- tetragonal SrAgBi (#109): PET-OMat-S (machine-learned potential) volume 32 Å³ per atom; vs experimental value: SrAgBi (P63/mmc): volume 29.10 Å³/atom (diffraction)
- monoclinic BaMg$_{4}$O$_{5}$ (#12): HSE06 theoretical smallest direct gap 4.318 eV
- tetragonal ScRhAu$_{2}$ (#123): BEEF-vdW density of states within about 0.2 eV of the Fermi level 0.189 states/eV per atom
- tetragonal V$_{2}$MnRu$_{2}$Ir (#139): PBEsol (remark: not the ground state) volume 13 Å³ per atom
- InAl3Ga2N6 (Cm), -1.5% biaxial strain in the (001) plane: PBEsol lowest optical phonon at the zone centre (negative if imaginary) 135.9 cm⁻¹, mean electronic relative permittivity 5.407, long-wavelength refractive index (mean over directions) 2.325
- monoclinic Lu$_{2}$Ga$_{2}$SiGe$_{3}$O$_{14}$ (#12): r2SCAN (remark: doubtful) hole mass (harmonic mean over directions) 1.562 m_e
- orthorhombic Zn$_{5}$S$_{3}$SeTe (#44): EV93 electron effective mass 0.19 electron masses
- CdZnSeTe (P3m1), -3% biaxial strain in the (0001) plane: B3LYP volume 29 Å³ per atom